Computed values

2H-Ag was studied in DFT-PBEsol, where its lowest Γ-point phonon frequency excluding acoustic modes (imaginary reported as negative) equals 72.25 cm^-1.
ordered AlAs0.5Sb0.5 in R3m (biaxially strained by +2% in the (11-20) plane) was studied in HSE06@PBE, where its calculated direct band gap equals 0.693 eV.
Within PBE+D2, MnSi in F-43m is found to have a magnetic moment per atom of 1.30 μ_B/atom. When MnSi (B20, P213) is measured, the saturation moment per atom is 0.2 μB (spontaneous moment per Mn; helimagnetic in zero field).
cubic KPbCl3 was studied in DFT-PBEsol (remark: without LO-TO splitting), where its top zone-centre optical mode equals 145 cm^-1.
WMoS2Se2 in P-6m2 (biaxially strained by +1% in the (0001) plane) was studied in PBEsol+D3(BJ)-ATM, where its atomic volume equals 18.0 Å3/atom.
CuCdGaO3 in P3m1 was studied in AM05+U, where its near-Fermi-level density of states (DOS, window half-width ≈ 0.2 eV) equals 0.307 states/eV per atom.
NbSn3O8 in R-3m (external pressure of 2.5 GPa) was studied in SevenNet-0 (machine-learned potential), where its atomic volume equals 11.2 Å3/atom.
Eu2OSe in R-3m was studied in r²SCAN+rVV10, where its calculated band gap equals 0.00 eV.
A sheet of HfBiCl (+2% biaxial strain in its plane) was studied in DFT-PBE (remark: doubtful), where its electron work function equals 3.78 eV.
Within PBE+D3(BJ), VSn2NbSe8 in P2/m (on the lattice of VSn2NbS8) is found to have a calculated band gap of 0.00 eV.
Within DFT-PBE, ZrSiTe in P4/nmm is found to have an atomic volume of 22.9 Å3/atom. As measured, it has a volume of 21.58 Å³/atom (diffraction).
Within PBE0@PBE, Cs2FI in R-3m (external pressure of 3 GPa) is found to have a calculated band gap of 5.49 eV.